DFT results

According to MS2, a (001) slab of rock-salt TaC (space group Fm-3m) (8.9 Å film) has an E_vac − EF of 3.49 eV. Experimentally, it has a work function of 4.3 eV ((001) face, experiment quoted from Aizawa).

At the DFT (PBE) level, a (110)-cut slab of Co1 Hf1 Si1 (about 8 Å thick (on the ordered crystal's own axes)) shows an E_vac − EF of 3.74 eV.

According to vdW-DF, a (001) slab of Pd1 Si1 (space group Pmmn) (20.0 Å film) has an E_vac − EF of 3.95 eV.

At the DFT (PBE) level, a nanosheet of Nb1 S1 Te1 (space group R3m) (2 layers) (remark: doubtful) shows an E_vac − EF of 4.99 eV.

At the DFT (r2SCAN) level, a (11-20) slab of Co1 Ru1 (space group R-3m) (9.0 Å film) (remark: doubtful) shows an E_vac − EF of 4.42 eV.

According to r²SCAN+rVV10, a (001) slab of CrB-type SrSi (6.1 Å film) has an E_vac − EF of 3.11 eV.

According to DFT (r2SCAN), a (11-20) slab of Au1 Cu1 (space group P-6m2) (4.3 Å film) has an E_vac − EF of 5.03 eV.

At the DFT (PBEsol) level, a (100) film of HfTiSi2 (about 7 Å thick (on the ordered crystal's own axes), with W for the outermost Ti) shows an E_vac − EF of 4.18 eV.

At the DFT (PBEsol) level, a (001) slab of Pd1 Pt1 Te4 (space group P2_1/c) (9.9 Å film) shows an E_vac − EF of 4.52 eV.

According to DFT-LDA, a nanosheet of Mo1 S4 Ta1 (space group Pm) (1 layer) has an E_vac − EF of 6.18 eV.

At the DFT (PBE) level, a (11-20) slab of Hf1 Mo1 N2 (space group P-6m2) (8.9 Å film) shows an E_vac − EF of 4.02 eV.

According to DFT (PBEsol), the (010) surface of VW2Si6 (space group Immm) (7.8 Å film) has an E_vac − EF of 4.39 eV.

According to DFT (r2SCAN), a (100) slab of C4 Co1 Sc3 (space group Immm) (3.4 Å film) has an E_vac − EF of 3.28 eV.

According to DFT (r2SCAN), the (101) surface of Zr2Ni (space group I4/mcm) (10.0 Å film) has an E_vac − EF of 3.52 eV.

At the DFT-LDA level, a (100) slab of β-Hg (space group I4/mmm) (13.3 Å film) shows an E_vac − EF of 3.55 eV. Measurements on Hg (solid) find a work function of 4.49 eV (bulk, stated for liquid or solid).

At the DFT (PBE) level, a (001) slab of B1 ZrN (9.2 Å film) shows an E_vac − EF of 2.15 eV. Measurements on ZrN (Fm-3m) find a work function of 3.9 eV.

According to DFT (PBEsol), a (0001)-cut slab of Ag3 Au1 (about 7 Å thick, with Cu for the outermost Ag) has an E_vac − EF of 4.89 eV.

At the WC level, a (100) slab of ordered W0.5Mo0.5Si2 (space group C2/m) (11.8 Å film) shows an E_vac − EF of 4.51 eV.

According to DFT-LDA, a (001) slab of Ga2 Ni3 Sn2 (space group C2/m) (14.7 Å film) has an E_vac − EF of 4.48 eV.

According to DFT (PBE), a (110) slab of N1 V1 (space group F-43m) (4.6 Å film) has an E_vac − EF of 4.42 eV. Experimentally, N1 V1 (Fm-3m) has a work function of 3.56 eV.

At the DFT (PBE) level, a (010) slab of ordered Pt2Ge0.5Si0.5 (space group C2/m) (8.0 Å film) shows an E_vac − EF of 5.00 eV.

According to DFT (PBEsol), a (001) slab of Co1 Nb1 O4 (space group C2/m) (12.2 Å film) has an E_vac − EF of 5.46 eV.

According to RPBE+D3, I substituting for Se (next to 1 Bi and 2 Sb) in a sheet of BiSbSe2Te (1 in 8) (remark: doubtful) has an E_vac − EF of 4.43 eV.

According to DFT (PBEsol), a (010) slab of B2 Fe1 Ni1 (space group Pmn2_1) (5.2 Å film) has an E_vac − EF of 4.59 eV.

According to DFT (PBEsol), a (11-20) slab of C1 Ga2 O1 (space group R3m) (4.9 Å film) (remark: doubtful) has an E_vac − EF of 4.98 eV.

According to DFT (PBEsol), a (111) film of Au (about 12 Å thick, with Cu for the outermost Au) has an E_vac − EF of 4.49 eV.

At the DFT (PBEsol) level, a nanosheet of ordered AlTa0.5Nb0.5Te4 shows an E_vac − EF of 4.92 eV.

According to DFT (PBE), a (11-20) slab of hcp Y (space group P6_3/mmc) (7.2 Å film) has an E_vac − EF of 2.89 eV. In experiments on Y (hcp, P63/mmc), the work function is 3.1 eV (polycrystal).

At the DFT (PBEsol) level, a (001)-cut slab of In (about 7 Å thick) shows an E_vac − EF of 4.17 eV.

According to DFT (PBE), a nanosheet of S1 Te1 W1 (space group R3m) (3 layers) (remark: doubtful) has an E_vac − EF of 2.99 eV.

According to DFT (r2SCAN), a (110) slab of ordered Hf0.8Zr0.2C (space group C2/m) (6.2 Å film) has an E_vac − EF of 3.56 eV.

According to DFT-LDA, a (001) slab of Pd1 Se2 (space group Pa-3) (6.2 Å film) has an E_vac − EF of 5.44 eV. Experiment gives Pd1 Se2 (puckered pentagonal layered, Pbca) a work function of 4.88 eV (film, 20 layers, Kelvin probe force microscopy).